At the PET-OMat-S (machine-learned potential) level, the (001) surface plane of Ta₄N₅ in I4/m (thickness t = 8.5 Å) shows a surface energy per unit area of 1.24 J/m2.
At the DFT (PBEsol) level, the (101̄0) surface plane of TaN in P6₃/mmc (thickness t = 7.7 Å) shows a computed energy band gap of 0.00 eV. Experimentally, bulk TaN (ε, hexagonal, P-62m) has a band gap of 0 eV (a metal, no gap).
According to PBE+D3(BJ), TiSeS in P-3m1 has a lattice parameter a of 3.411 Å and a lattice constant c of 11.40 Å.
At the PET-OMAD-S (machine-learned potential) level, neutral antisite In on the Al sublattice in ordered In₀.₅Al₀.₅Sb in P4̄m2 (32-atom supercell, referenced to the pure elements) shows a formation energy of 0.08 eV.
At the DFT (PBEsol) level, the (0001) surface of hexagonal Na3Bi in P63/mmc (4.8 Å film) shows an average nearest-neighbour interatomic distance of 3.101 Å, a film thickness measured between the outermost atomic centers of 3.079 Å and a shortest nearest-neighbor distance of 3.079 Å.
At the optB86b-vdW level, the (100) surface of W2MoSi6 in C2/m (17.8 Å film) shows a D(E) averaged from about 0.2 eV below to about 0.2 eV above EF of 0.258 states/eV per atom.
At the RPBE level, the (010) surface plane of BiSeI in Pnma (thickness t = 6.3 Å) (remark: doubtful: it includes the strain energy of another functional's geometry) shows a surface energy per unit area of 0.21 J/m2.
At the HSE06 hybrid DFT level, a nanosheet of graphite (C) in P6₃/mmc (2 ML) (remark: doubtful) shows a WF of 4.34 eV. In experiments on C (graphene, P63/mmc), the work function is 4.34 eV (monolayer, film).
According to rVV10, a neutral Se vacancy (site 2 of 7) in ordered Hf₀.₆Zr₀.₄S₀.₆Se₁.₄ in P3m1 (45-atom supercell, referenced to the pure elements) has a formation energy of 3.03 eV.
At the DFT-LDA level, P substituting for C (next to 1 Si and 3 Ti) in TiSiC₂ in P3m1 (-1.5% biaxial strain in the (0001) plane (indexed on the ordered cell), 1 in 16) (remark: doubtful: it includes the strain energy of another functional's geometry) shows a ΔE_sub of 1.00 eV.
At the DFT (PBEsol) level, the (001) surface plane of NaCl-type BaO (thickness t = 16.8 Å) shows an average nearest-neighbour interatomic distance of 2.633 Å, a film thickness measured between the outermost atomic centers of 13.79 Å and a shortest nearest-neighbor distance of 2.581 Å.
According to r2SCAN meta-GGA, the (010) surface plane of GeSi₂N₄ in P2₁/m (thickness t = 5.9 Å) (remark: doubtful: it includes the strain energy of another functional's geometry) has a surface energy per unit area of 2.64 J/m2.
At the DFT (PBE) level, the (010) surface plane of ordered Ta₀.₅Nb₀.₅As₀.₅P₀.₅ in Imm2 (thickness t = 6.8 Å) shows a D(E) averaged from about 0.2 eV below to about 0.2 eV above EF of 0.557 states/eV per atom.
According to DFT-LDA, the (110) surface plane of In₃PAs₂ in C222₁ (thickness t = 17.1 Å) has a CBM depth below vacuum of 4.20 eV.
According to HSE06@PBE, Rb₂PdC₂ in P3̄m1 has a computed energy band gap of 2.45 eV. Experiment gives it an optical gap of 2.77 eV (at the absorption edge's inflection point, at an unstated temperature, by diffuse reflectance, on a powder).
According to DFT (PBEsol), the (100) surface plane of PtPdGeSi in Pmn2₁ (thickness t = 5.4 Å) has a D(E) averaged from about 0.2 eV below to about 0.2 eV above EF of 0.487 states/eV per atom.
According to HSE06@PBE, the (100) surface of GaNbO4 in C2/m (17.9 Å film) has an IP of 8.94 eV.
At the revPBE level, the (112̄0) surface plane of ordered Cd₀.₂₅Zn₀.₇₅S₀.₅Se₀.₅ in P3m1 (thickness t = 8.0 Å) shows a CBM depth below vacuum of 3.79 eV.
According to MACE-MPA-0 (machine-learned potential), RbC₈ in P6/mmm has an E_f of -0.16 eV atom⁻¹. Measurements on RbC8 (Fddd) find a formation enthalpy of -48.5 kJ/mol (from graphite and excess metal).
According to DFT (PBE), Lu₂Sc₃N₅ in Immm has an E_f of -1.91 eV atom⁻¹.
According to DFT (PBEsol), ordered Mg₀.₅Cd₀.₅AlGaO₄ in Imm2 has a mixing energy relative to MgCdGa₄O₈ and MgCdAl₄O₈ in the F4̄3m structure of 4.670 meV atom⁻¹.
According to DFT (PBEsol), Li in Im3̄m has a cell volume per atom of 20.4 A^3/atom. Measurements on Li (Im-3m) find a volume of 21.05 Å³/atom (20 K, diffraction).
At the WC level, In substituting for Sn in Na₆Sn₂S₇ in C2/c (1 of 4 replaced) shows a total spin moment per cell of 0.985 Bohr magnetons and a largest local spin magnetic moment μ_spin of 0.140 Bohr magnetons.
At the MACE-MPA-0 (machine-learned potential) level, the (112̄0) surface plane of ordered W₀.₂₅Mo₀.₇₅N in P6̄m2 (thickness t = 5.7 Å) shows a surface energy per unit area of 1.93 J/m2.
According to r2SCAN meta-GGA, Si₂CGe in Pmn2₁ (remark: doubtful: it includes the strain energy of another functional's geometry) has an E_f of 0.16 eV atom⁻¹.
According to DFT (PBEsol), the (100) surface plane of Mn₂Cu₃ in C2/m (thickness t = 3.7 Å) has a WF of 4.15 eV.
According to Stillinger-Weber (force field), ordered Cd₀.₈Hg₀.₂S in R3m has a cell volume per atom of 24.9 A^3/atom.
According to DFT (PBE), a thin (001)-oriented layer of NbC (~9 Å thick, outermost Nb replaced by Mo) has a computed energy band gap of 0.00 eV.
At the DFT (PBE) level, NbMoAl10 in R-3 shows a lattice parameter a of 4.997 Å and a lattice constant c of 26.50 Å.
At the GFN1-xTB (tight binding) level, a neutral S vacancy (next to 3 Mo) in ordered W₀.₅Mo₀.₅S₀.₅Se₁.₅ in P3m1 (36-atom host supercell) (remark: doubtful: it relaxed to a cell whose proportions differ from the given one's by over 8%) shows a computed highest occupied to lowest unoccupied eigenvalue gap of 0.071 eV.
According to r2SCAN meta-GGA, the (100) surface plane of ferroelectric orthorhombic ZrO₂ (thickness t = 7.9 Å) has an IP of 7.64 eV.
At the PBE+D3(BJ) level, HfSSe in P3m1 shows a lattice parameter a of 3.656 Å, a lattice constant c of 5.925 Å, a theoretical density of 7.010 g/cm³, an average nearest-neighbour interatomic distance of 2.579 Å and a mean interlayer d-spacing of 5.925 Å.